{"compound": "cubic RbBH₄", "space_group": "F4̄3m, No. 216", "method": "BLYP", "bulk modulus [GPa]": 10, "measured": "RbBH4 (Fm-3m): bulk modulus 14.5 GPa"}
{"compound": "zircon GdVO₄", "method": "RPBE, Reuss's bound, as under hydrostatic pressure", "bulk modulus [GPa]": 102, "measured": "bulk modulus 114.6 GPa (powder, ultrasonic measurements)"}
{"compound": "2H-AlN", "system": "on the r2SCAN structure", "method": "RPA", "bulk modulus [GPa]": 206, "measured": "bulk modulus 207.9 GPa (hexagonal)"}
{"compound": "K₂Mg(CO₃)₂", "space_group": "R3̄m, No. 166", "method": "r2SCAN, Reuss's bound, as under hydrostatic pressure", "bulk modulus [GPa]": 56, "measured": "bulk modulus 57 GPa (single crystal, synchrotron single-crystal XRD in a diamond-anvil cell)"}
{"compound": "half-Heusler ZrNiSn", "space_group": "F4̄3m, No. 216", "method": "rVV10", "bulk modulus [GPa]": 118}
{"compound": "barite (BaSO₄)", "method": "HSEsol", "bulk modulus [GPa]": 60, "measured": "bulk modulus 58.9 GPa (barite, isotropic polycrystal average)"}
{"compound": "B₄C", "space_group": "Cm, No. 8", "method": "rev-vdW-DF2", "bulk modulus [GPa]": 239, "measured": "B4C (rhombohedral, R-3m): bulk modulus 254 GPa (298 K)"}
{"compound": "hexagonal ReB2", "space_group": "P63/mmc", "method": "r2SCAN+rVV10", "bulk modulus [GPa]": 359, "measured": "bulk modulus 383 GPa (hexagonal ReB2 type, 295 K, resonant ultrasound spectroscopy)"}
{"compound": "K2NiF4-type Sr₂RuO₄", "method": "vdW-DF-cx", "bulk modulus [GPa]": 150}
{"compound": "rock-salt RbF", "space_group": "Fm-3m", "method": "r2SCAN", "bulk modulus [GPa]": 30, "measured": "bulk modulus 30.1 GPa (4.2 K)"}
{"compound": "BiCuOSe", "space_group": "P4/nmm, No. 129", "method": "MS2", "bulk modulus [GPa]": 88, "measured": "bulk modulus 83 GPa (powder, synchrotron XRD in diamond anvil cell)"}
{"compound": "skutterudite IrAs₃", "method": "AM05", "bulk modulus [GPa]": 144, "measured": "bulk modulus 150 GPa (skutterudite)"}
{"compound": "ErPdSb", "space_group": "F-43m", "method": "rVV10", "bulk modulus [GPa]": 89}
{"compound": "Ca3Ga3TaSi2O14", "space_group": "P321", "method": "r2SCAN+D3", "bulk modulus [GPa]": 116}
{"compound": "zinc-blende AlAs", "method": "LDA", "bulk modulus [GPa]": 76, "measured": "bulk modulus 77 GPa (zincblende)"}
{"compound": "layered LiCoO₂", "method": "PBEsol, Reuss's bound at 300 K, on the crystal relaxed again in that", "bulk modulus [GPa]": 142, "measured": "bulk modulus 149 GPa (powder, high-pressure X-ray diffraction)"}
{"compound": "sphalerite ZnSe", "method": "PBE0", "bulk modulus [GPa]": 63, "measured": "bulk modulus 62.4 GPa (zincblende)"}
{"compound": "ZnTe", "space_group": "F-43m", "method": "revTPSS", "bulk modulus [GPa]": 47, "measured": "bulk modulus 51 GPa (zincblende)"}
{"compound": "skutterudite CoAs₃", "method": "PET-MAD, Reuss's bound at 300 K, on a structure that the potential relaxed and DFT didn't", "bulk modulus [GPa]": 111, "measured": "bulk modulus 101 GPa (skutterudite)"}
{"compound": "Bi₄Ge₃O₁₂", "space_group": "I4̄3d, No. 220", "method": "rVV10", "bulk modulus [GPa]": 58}
{"compound": "YAB (YAl₃(BO₃)₄)", "space_group": "R32, No. 155", "method": "revPBE+D3", "bulk modulus [GPa]": 194}
{"compound": "MgIn2S4", "space_group": "Imma", "method": "PET-MAD, Reuss's bound at 300 K, on a structure that the potential relaxed and DFT didn't", "bulk modulus [GPa]": 70}
{"compound": "B1 BaSe", "method": "PET-OMat, Reuss's bound at 300 K, on a structure that the potential relaxed and DFT didn't", "bulk modulus [GPa]": 33, "measured": "bulk modulus 39.6 GPa (298 K, isothermal)"}
{"compound": "hauerite (MnS₂)", "method": "vdW-DF3-opt2", "bulk modulus [GPa]": 149, "measured": "bulk modulus 65.9 GPa (pyrite, powder, 300 K, synchrotron XRD in diamond anvil cell)"}
{"compound": "AuIn₂", "space_group": "Fm3̄m, No. 225", "method": "AM05", "bulk modulus [GPa]": 66}
{"compound": "CeNiC₂", "space_group": "Amm2, No. 38", "method": "r2SCAN+rVV10, Reuss's bound, as under hydrostatic pressure", "bulk modulus [GPa]": 141}
{"compound": "Lu", "space_group": "P63/mmc", "method": "BLYP", "bulk modulus [GPa]": 45, "measured": "bulk modulus 47.6 GPa (CRC handbook value)"}
{"compound": "α-Mg3Bi2", "space_group": "P-3m1", "method": "HSEsol", "bulk modulus [GPa]": 43, "measured": "bulk modulus 37 GPa (trigonal CaAl2Si2-type, 300 K, equation of state fit to powder XRD)"}
{"compound": "chalcopyrite CuGaS₂", "space_group": "I4̄2d, No. 122", "method": "AM05, under hydrostatic pressure", "bulk modulus [GPa]": 85, "measured": "bulk modulus 97 GPa"}
{"compound": "otavite (CdCO3)", "space_group": "R-3c", "method": "vdW-DF-cx, Reuss's bound, as under hydrostatic pressure", "bulk modulus [GPa]": 94, "measured": "bulk modulus 97 GPa (calcite structure, powder, 300 K, high-pressure energy-dispersive XRD)"}
{"compound": "Y-123 (Ba₂YCu₃O₇)", "method": "vdW-DF2, Reuss's bound, as under hydrostatic pressure", "bulk modulus [GPa]": 91, "measured": "bulk modulus 106 GPa (powder, 0 K, ultrasonic pulse-echo)"}
{"compound": "GdFeO₃", "space_group": "Pnma, No. 62", "method": "HSE06+D3", "bulk modulus [GPa]": 202, "measured": "bulk modulus 182 GPa (GdFeO3-type perovskite, isothermal, from high-pressure compression)"}